Comparing methods with experiment: net moment

CrSbSe3 (Pnma): calculated: r2SCAN 0.6 μB/atom; r2SCAN+rVV10 0.6 μB/atom; PBE 0.6 μB/atom | measured: 0.6 μB (saturation moment per atom, polycrystal, saturation magnetisation by VSM at 1.8 K)
Fe3Si (Fm-3m): calculated: optB86b-vdW 1.21 μB/atom; PBE0 0.048 μB/atom; TM 1.206 μB/atom; HSE06 2.039 μB/atom; PBE 1.25 μB/atom; r2SCAN 1.637 μB/atom; LDA 1.183 μB/atom; PBEsol 1.196 μB/atom | measured: 1.2 μB (saturation moment per atom, DO3, extrapolated to 0 K)
GdNi4Si (Cmmm): calculated: PBEsol+SOC 1.171 μB/atom; PBEsol 1.179 μB/atom; HSE06 1.062 μB/atom; r2SCAN 1.183 μB/atom | measured: 1.2 μB (saturation moment per atom, powder, 5 K, magnetisation in 50 kOe)
Co2HfAl (Fm-3m): calculated: r2SCAN 0 μB/atom | measured: 0.203 μB (saturation moment per atom, at 4.2 or 5 K)
Cs2CuCl4 (I4/mmm): calculated: PBEsol 0.076 μB/atom; LDA 0 μB/atom; PBE 0.09 μB/atom | measured: 0.1557 μB (saturation moment per atom, tetragonal layered, in the basal plane, 2 K, SQUID magnetization); 0.1457 μB (saturation moment per atom, along c, 2 K, magnetometry)
U3Fe2Ge7 (Cmmm): calculated: r2SCAN 0.383 μB/atom | measured: 0.275 μB/atom (at 2 K, by magnetisation measurements, on a single crystal)
MnFeCoGe (F-43m): calculated: PBE 1.002 μB/atom; r2SCAN 1.01 μB/atom; PBEsol 1.002 μB/atom; optB88-vdW 1.002 μB/atom | measured: 1.052 μB (saturation moment per atom, 5 K, SQUID magnetometry); 1.05 μB (saturation moment per atom, polycrystal, 3 K, vibrating sample magnetometry); 1.02 μB (saturation moment per atom, polycrystal, 5 K, saturation magnetisation)
cubic spinel NiCo2O4: calculated: r2SCAN 0.286 μB/atom; PBE 0.286 μB/atom; PBEsol 0.286 μB/atom; MS2 0.286 μB/atom | measured: 0.214 μB (saturation moment per atom, spinel); 0.179 μB (saturation moment per atom, spinel)
YFe3CoB (P6/mmm): calculated: r2SCAN 0 μB/atom | measured: 1.02 μB (saturation moment per atom)
Fe2B (I4/mcm): calculated: rSCAN 1.559 μB/atom; PBEsol+SOC 1.094 μB/atom; PBEsol 1.089 μB/atom; revPBE 1.092 μB/atom; LDA 1.044 μB/atom; PBE 1.232 μB/atom; r2SCAN 1.476 μB/atom; HSE06 1.643 μB/atom | measured: 1.28 μB (saturation moment per atom, Al2Cu type, bulk magnetic measurements); 1.27 μB (saturation moment per atom, 0 K, absolute saturation)
B2 FeCo (Pm-3m): calculated: HSE06 2.492 μB/atom; AM05 2.243 μB/atom; r2SCAN 2.41 μB/atom; TPSS 2.27 μB/atom; PBEsol 2.243 μB/atom; WC+SOC 2.249 μB/atom; LDA 2.17 μB/atom; PBE 2.264 μB/atom | measured: 2.35 μB (saturation moment per atom, CsCl type (B2), atomically ordered); 2.4 μB (saturation moment per atom, nearly complete atomic order); 2.42 μB (saturation moment per atom, magnetization); 2.5 μB (saturation moment per atom, ordered CsCl type, 298 K, atomically ordered, approximate value)
Mn3ZnC (Pm-3m): calculated: vdW-DF-C09 1.436 μB/atom; BLYP 1.418 μB/atom; r2SCAN 1.959 μB/atom; WC 1.424 μB/atom; PBEsol 1.11 μB/atom; LDA 0.814 μB/atom; HSE06 2.202 μB/atom; mBEEF 2.011 μB/atom | measured: 0.942 μB (saturation moment per atom, cubic perovskite, ferromagnetic cubic phase, extrapolated from 231 K); 0.948 μB (saturation moment per atom, perovskite, printed per Mn atom); 0.6 μB (saturation moment per atom, perovskite)
EuC2 (I4/mmm): calculated: r2SCAN 0 μB/atom | measured: 2.333 μB (saturation moment per atom, magnetization)
YbOCl (R-3m): calculated: r2SCAN+rVV10 0.333 μB/atom | measured: 0.5333 μB (saturation moment per atom, layered trigonal R-3m, single crystal, in a saturating field, along c, 1.8 K, vibrating sample magnetometry); 0.5667 μB (saturation moment per atom, layered trigonal R-3m, single crystal, in a saturating field, in the basal plane, 1.8 K, vibrating sample magnetometry)
Ca2NiOsO6 (P21/c): calculated: r2SCAN 0 μB/atom; PBE+U 0 μB/atom; r2SCAN+U 0 μB/atom; r2SCANh 0 μB/atom; PBE 0 μB/atom | measured: 0.048 μB (saturation moment per atom, powder, 5 K, SQUID hysteresis loop to 5 T)
gadolinium iron garnet (Gd3Fe5O12): calculated: r2SCAN 2.3 μB/atom; r2SCAN+U 0.8 μB/atom; mTASK 2.3 μB/atom | measured: 0.8 μB (saturation moment per atom, garnet, 0 K); 0.7965 μB (saturation moment per atom, garnet, single crystal, at 0 K)